Computed values

GW (G₀W₀@HSE06) run on Zn4CaSe4Te in Imm2 finished: calculated direct band gap = 2.476 eV
SevenNet-l3i5 (machine-learned potential) run on NiRh2Zr in P4/mmm finished: C44 = 65.51 GPa, Voigt-Reuss-Hill Poisson ratio ν_VRH = 0.355, polycrystalline longitudinal elastic wave velocity vl = 5.255 km/s, transverse acoustic velocity vT in polycrystalline form = 2.494 km/s, Debye temperature ΘD from the average sound velocity = 338.4 K
r²SCAN run on W2GeSi3 in C2 finished: volume per atom = 13.8 Å^3/atom
r²SCAN run on CrW3Si8 in C222 finished: average distance d_avg from W to the 10 nearest atoms = 2.601 angstrom
HSE03 run on Zn2LiNi2Ca in P-3m1 (remark: without LO-TO splitting) finished: top zone-centre optical mode = 369 cm⁻¹
BEEF-vdW run on RhNb in P4/mmm, (100) biaxial strain, ε∥ = +1.6%, ε⊥ = 0 finished: mean density of states in a window of roughly ±0.2 eV centred on EF = 0.908 states/eV per atom, average band velocity magnitude at EF = 5.637 10⁵ m/s, strain energy = 11.36 meV atom⁻¹, mean in-plane stress (negative in compression) = 7.502 GPa
WC run on Ru4CrNb3 in Im-3m finished: total magnetic moment per atom = 0.47 Bohr magnetons per atom
PBEsol+SOC run on Ru2CaSb2 in I4/mmm, in the LaRu2Sb2 lattice finished: mean density of states in a window of roughly ±0.2 eV centred on EF = 0.364 states/eV per atom
PBEsol on HSE06 bands+SOC run on AlIn2ScN4 in Cmmm, -1% [001] uniaxial strain finished: directionally averaged electron mobility at 300 K = 714.5 cm² V⁻¹ s⁻¹, longitudinal electron mobility (parallel to stress, 300 K) = 740.0 cm² V⁻¹ s⁻¹, mean electron mobility transverse to the applied stress at 300 K = 701.8 cm² V⁻¹ s⁻¹, directionally averaged hole mobility at 300 K = 70.15 cm² V⁻¹ s⁻¹, hole mobility parallel to the applied stress at 300 K = 69.69 cm² V⁻¹ s⁻¹, average μh normal to the stress axis at 300 K = 70.38 cm² V⁻¹ s⁻¹
BEEF-vdW run on TcRbF6 in Fm-3m, (110) plane strained biaxially by +3% finished: calculated E_gap = 0.00 eV
r2SCAN+rVV10 run on Ni3Ca2As in R-3m finished: mean density of states in a window of roughly ±0.2 eV centred on EF = 0.539 states/eV per atom
HSE06 run on ZnSnMg4O6 in P-3m1 finished: volume per atom = 10.3 Å^3/atom
MS-PBEl run on VFeSb in P63/mmc, +3% uniaxial strain along [1-100] (remark: doubtful) finished: total magnetic moment per atom = 0.52 Bohr magnetons per atom
rVV10 run on AlMgBF8 in Cm finished: volume per atom = 12.9 Å^3/atom
PET-OMAD-S (machine-learned potential) run on ScY3S4 in Pm-3m finished: incompressibility = 101 GPa
LDA run on BaCaBi2O4I2 in Amm2 finished: calculated E_gap = 2.69 eV
MACE-MPA-0 (machine-learned potential) run on CuAuRhY in Pmmm finished: E_form = -0.52 eV atom⁻¹
PET-MAD-S 1.6 (machine-learned potential) run on Zn2SrBaSiGe in P3m1 finished: C44 = 35.71 GPa, Voigt-Reuss-Hill Poisson ratio ν_VRH = 0.196, polycrystalline longitudinal elastic wave velocity vl = 4.526 km/s, transverse acoustic velocity vT in polycrystalline form = 2.784 km/s, Debye temperature ΘD from the average sound velocity = 310.6 K
LAK run on Ba4PBiO in I4mm finished: calculated direct band gap = 0.843 eV
HSE06 run on delafossite GaCuO2 in R-3m, at 7.5 gigapascals finished: calculated direct band gap = 3.947 eV; vs lab value: GaCuO2 (Pna21) at ambient pressure: band gap 1.47 eV (powder, diffuse reflectance absorption edge)
r²SCAN run on Sr2PoS in P4/mmm finished: maximum zone-centre phonon frequency ω_max of the modelled cell = 162.8 cm⁻¹, mixing energy relative to SrPo and SrS in the Fm-3m structure = 150.8 meV atom⁻¹
MS1 run on Ti3TaSi2Ge2 in Pmmm finished: mean density of states in a window of roughly ±0.2 eV centred on EF = 0.532 states/eV per atom
rVV10 run on YBrCl2 in P1 (remark: doubtful: it relaxed to a cell whose proportions differ from the given one's by over 8%) finished: minimum optical phonon frequency ω_min at the Γ point (imaginary modes negative) = 44.36 cm⁻¹
HISS run on MnCrNb2 in Fm-3m, -1% [001] uniaxial strain finished: calculated E_gap = 0.00 eV
PET-OMat-S (machine-learned potential) run on Ga4In2P3Sb3 in P3m1 finished: incompressibility = 52 GPa
LDA run on MgBi2HfO6 in R3 finished: average high-frequency dielectric constant = 5.598, mean long-wavelength refractive index = 2.366, linear birefringence (e-ray index minus o-ray index) = -0.072
HSE06 run on Al2TeS in R3m, on the lattice of Ga2TeS (remark: without LO-TO splitting) finished: top zone-centre optical mode = 331 cm⁻¹
PBEsol run on Nb3Ir2NiZnAl2 in Amm2 finished: mean density of states in a window of roughly ±0.2 eV centred on EF = 0.465 states/eV per atom, arithmetic mean of the Voigt and Reuss shear moduli = 93.36 GPa, Hill-averaged Young's modulus = 244.0 GPa, Voigt-Reuss-Hill Poisson ratio ν_VRH = 0.306, polycrystalline longitudinal elastic wave velocity vl = 5.665 km/s, transverse acoustic velocity vT in polycrystalline form = 2.992 km/s
MS0 run on LuSb2O4Cl in P4/mmm finished: volume per atom = 15.3 Å^3/atom
r²SCAN run on TiMo2C3 in I4/mmm finished: ρ_calc = 7.416 g cm⁻³, mean nearest-neighbour (NN) spacing = 2.123 angstrom, lattice constant a = 3.080 angstrom, c-axis length = 13.02 angstrom, ⟨dNN⟩ (Mo site, 6-fold coordination) = 2.177 angstrom
r²SCAN run on CuBC4N4 in P-43m, (111) plane strained biaxially by +1.2% finished: strain energy = 0.778 meV atom⁻¹, mean in-plane stress (negative in compression) = 0.713 GPa
LDA run on Sr4GeSn in R-3m (remark: without LO-TO splitting) finished: top zone-centre optical mode = 130 cm⁻¹